Simulation summary

We ran DFT (PBEsol) on SnGeSeTe (Pm) and found that its unit-cell edge length a is 4.193 Å, its lattice parameter b is 4.193 Å and its unit cell dimension c is 6.150 Å.

When substitutional In on the Sn site (In_Sn) (site 2 of 8) in monoclinic Sn8Si7C (No. 8) (1/24 substitution) is calculated with DFT (PBEsol), the unit-cell edge length a is 7.182 Å, the lattice parameter b is 4.148 Å, the unit cell dimension c is 27.49 Å, the ⟨d⟩ from the doped site to its 4 NNs is 2.556 Å and the change in cell volume per atom is -0.124 %.

We ran r2SCAN meta-GGA on substitutional F on the Cl site (F_Cl) (site 2 of 2) in rhombohedral Na2AgPbCl6 (No. 146) (1/24 substitution) and found that its unit-cell edge length a is 6.916 Å, its unit cell dimension c is 18.77 Å, its ⟨d⟩ from the doped site to its 4 NNs is 2.485 Å and its change in cell volume per atom is -1.054 %.

We ran DFT (PBEsol) on RhNiCu4 (P4/mmm) and found that its unit-cell edge length a is 2.569 Å, its unit cell dimension c is 10.53 Å, its theoretical density is 9.935 g/cm³, its mean nearest-neighbour (NN) spacing is 2.494 Å and its average distance from Rh to its 12 nearest neighbors is 2.598 Å.

When substitutional W on the Mo site (W_Mo) (8-fold site) in tetragonal V4Mo3Co (No. 123) (1/12 substitution) is calculated with r2SCAN meta-GGA, the unit-cell edge length a is 3.036 Å, the unit cell dimension c is 11.96 Å, the ⟨d⟩ from the doped site to its 8 NNs is 2.653 Å and the change in cell volume per atom is 0.054 %.

When Ge substituting for Ga in Y3GaS6 (Cmc21) (1 in 4) is calculated with HSE06 hybrid DFT, the unit-cell edge length a is 10.66 Å, the lattice parameter b is 13.28 Å, the unit cell dimension c is 6.485 Å, the ⟨d⟩ from the doped site to its 4 NNs is 2.373 Å and the change in cell volume per atom is 0.463 %.

When substitutional Bi on the Ge site (Bi_Ge) in cubic Sr3GeO5 (No. 215) (1/4 substitution) is calculated with r2SCAN meta-GGA, the unit-cell edge length a is 5.371 Å, the ⟨d⟩ from the doped site to its 4 NNs is 2.084 Å and the change in cell volume per atom is 3.888 %.

We ran DFT (PBEsol) on beta-U2N3 and found that its unit-cell edge length a is 3.659 Å, its unit cell dimension c is 5.668 Å, its theoretical density is 13.09 g/cm³, its mean nearest-neighbour (NN) spacing is 2.275 Å and its shortest interatomic distance is 2.215 Å. In experiments on it, a = 3.696, c = 5.84 Å (diffraction) and the density is 12.24 g/cm³ (β, hexagonal, theoretical density).

We ran r2SCAN meta-GGA on B substituting for Al in InGa2AlSb4 (I-42m) (1 in 5) and found that its unit-cell edge length a is 6.201 Å, its unit cell dimension c is 12.38 Å, its ⟨d⟩ from the doped site to its 4 NNs is 2.348 Å and its change in cell volume per atom is -2.357 %.

When tetragonal BaInAlTe4 (No. 125) is calculated with HSE06 hybrid DFT, the unit-cell edge length a is 8.691 Å, the unit cell dimension c is 7.041 Å, the theoretical density is 4.931 g/cm³, the mean nearest-neighbour (NN) spacing is 2.806 Å and the shortest interatomic distance is 2.643 Å.

We ran r2SCAN+D3(BJ) on trigonal TiPtS3Te (No. 156) and found that its unit-cell edge length a is 3.602 Å and its unit cell dimension c is 11.20 Å.

We ran r2SCAN meta-GGA on substitutional Ni on the P site (Ni_P) in wurtzite-derived Zn2PN3 (25% Ni-doped) and found that its unit-cell edge length a is 9.324 Å, its lattice parameter b is 5.419 Å, its unit cell dimension c is 5.044 Å, its ⟨d⟩ from the doped site to its 4 NNs is 1.819 Å and its change in cell volume per atom is 1.691 %.

We ran r2SCAN meta-GGA on Rh3Cu (I4/mmm) and found that its unit-cell edge length a is 3.745 Å and its unit cell dimension c is 7.551 Å.

We ran DFT (PBEsol) on CoBiS2 (C2/m) and found that its unit-cell edge length a is 5.838 Å, its lattice parameter b is 3.371 Å, its unit cell dimension c is 8.058 Å, its theoretical density is 7.166 g/cm³, its mean nearest-neighbour (NN) spacing is 2.378 Å and its average distance from Co to its 6 nearest neighbors is 2.232 Å.

When substitutional Ni on the Co site (Ni_Co) in tetragonal Co2ZnGe (No. 123) (1/16 substitution) is calculated with r2SCAN meta-GGA, the unit-cell edge length a is 2.849 Å, the unit cell dimension c is 5.746 Å, the ⟨d⟩ from the doped site to its 14 NNs is 2.642 Å and the change in cell volume per atom is 1.539 %.

We ran DFT (PBEsol) on substitutional Co on the Pt site (Co_Pt) (site 3 of 3) in orthorhombic Sr2CaPt4Ga3 (No. 21) (1/12 substitution) and found that its unit-cell edge length a is 5.992 Å, its lattice parameter b is 5.986 Å, its unit cell dimension c is 11.30 Å, its ⟨d⟩ from the doped site to its 5 NNs is 2.555 Å and its change in cell volume per atom is -1.017 %.

When substitutional Sb on the Fe site (Sb_Fe) (next to 8 Fe) in D03 Fe3Al (1/24 substitution) is calculated with DFT (PBEsol), the unit-cell edge length a is 5.690 Å, the ⟨d⟩ from the doped site to its 8 NNs is 2.518 Å and the change in cell volume per atom is 1.694 %.

When substitutional Si on the Cu site (Si_Cu) in orthorhombic Cu2GeS3 (No. 44) (25% Si-doped) is calculated with r2SCAN meta-GGA, the unit-cell edge length a is 3.659 Å, the lattice parameter b is 11.62 Å, the unit cell dimension c is 5.628 Å, the ⟨d⟩ from the doped site to its 4 NNs is 2.151 Å and the change in cell volume per atom is 7.324 %.

When rhombohedral SiGe (No. 160) is calculated with r2SCAN meta-GGA, the unit-cell edge length a is 3.924 Å and the unit cell dimension c is 76.85 Å.

We ran r2SCAN+D3(BJ) on NbVS5 (P21/m) and found that its unit-cell edge length a is 8.737 Å, its lattice parameter b is 3.313 Å and its unit cell dimension c is 9.769 Å.

We ran r2SCAN meta-GGA on Nb substituting for Ta (site 2 of 2) in Ta3Mo8 (C2/m) (1 in 9) and found that its unit-cell edge length a is 13.16 Å, its lattice parameter b is 4.504 Å, its unit cell dimension c is 6.953 Å, its ⟨d⟩ from the doped site to its 8 NNs is 2.779 Å and its change in cell volume per atom is 0.017 %.

We ran HSE06 hybrid DFT on hexagonal CsMgI3 (No. 194) and found that its unit-cell edge length a is 8.354 Å, its unit cell dimension c is 7.069 Å, its theoretical density is 4.181 g/cm³, its mean nearest-neighbour (NN) spacing is 3.171 Å and its shortest interatomic distance is 2.919 Å.

When perovskite KUO3 is calculated with DFT (PBEsol), the unit-cell edge length a is 4.285 Å, the theoretical density is 6.862 g/cm³, the mean nearest-neighbour (NN) spacing is 2.320 Å and the average distance from K to its 12 nearest neighbors is 3.030 Å. In the lab, it shows a = 4.29 Å (perovskite).

We ran DFT (PBEsol) on tetragonal Nb2MnRu3 (No. 123) and found that its unit-cell edge length a is 3.133 Å, its unit cell dimension c is 9.029 Å, its theoretical density is 10.19 g/cm³, its mean nearest-neighbour (NN) spacing is 2.661 Å and its average distance from Nb to its 14 nearest neighbors is 2.872 Å.

We ran r2SCAN meta-GGA on substitutional Cd on the Ga site (Cd_Ga) in cubic CuGaGe (No. 216) (1/8 substitution) and found that its unit-cell edge length a is 5.826 Å, its ⟨d⟩ from the doped site to its 4 NNs is 2.602 Å and its change in cell volume per atom is 1.412 %.

We ran r2SCAN meta-GGA on a substitutional Br impurity (Br_Ge) (site 1 of 2) in ST12 Ge (1/48 substitution) and found that its unit-cell edge length a is 5.987 Å, its unit cell dimension c is 7.138 Å, its ⟨d⟩ from the doped site to its 4 NNs is 3.035 Å and its change in cell volume per atom is 1.983 %.

When orthorhombic CdHg2Zn2Se5 (No. 44) is calculated with HSE06 hybrid DFT, the unit-cell edge length a is 4.211 Å, the lattice parameter b is 4.213 Å, the unit cell dimension c is 30.14 Å, the theoretical density is 6.457 g/cm³, the mean nearest-neighbour (NN) spacing is 2.574 Å and the shortest interatomic distance is 2.494 Å.

When Se substituting for Te in Sr2PdTeO6 (C2/m) (16.7% Se) is calculated with HSE06 hybrid DFT, the unit-cell edge length a is 10.73 Å, the lattice parameter b is 5.357 Å, the unit cell dimension c is 5.062 Å, the ⟨d⟩ from the doped site to its 6 NNs is 1.817 Å and the change in cell volume per atom is -1.192 %.

We ran r2SCAN meta-GGA on tetragonal NbMoO5 (No. 129) and found that its unit-cell edge length a is 6.999 Å and its unit cell dimension c is 4.003 Å.

We ran DFT (PBEsol) on V substituting for Ti in Ti2PtNiCu2Al2 (P-4m2) (1 in 8) and found that its unit-cell edge length a is 4.194 Å, its unit cell dimension c is 6.076 Å, its ⟨d⟩ from the doped site to its 14 NNs is 2.741 Å and its change in cell volume per atom is -0.582 %.

We ran r2SCAN meta-GGA on substitutional Ga on the B site (Ga_B) in rhombohedral YB (No. 166) (1/14 substitution) and found that its unit-cell edge length a is 3.405 Å, its unit cell dimension c is 21.29 Å, its ⟨d⟩ from the doped site to its 3 NNs is 2.174 Å and its change in cell volume per atom is 3.386 %.

When substitutional Ge on the Sn site (Ge_Sn) in cubic IrSn2 (No. 225) (3.12% Ge-doped) is calculated with r2SCAN meta-GGA, the unit-cell edge length a is 6.354 Å, the ⟨d⟩ from the doped site to its 4 NNs is 2.660 Å and the change in cell volume per atom is -0.668 %.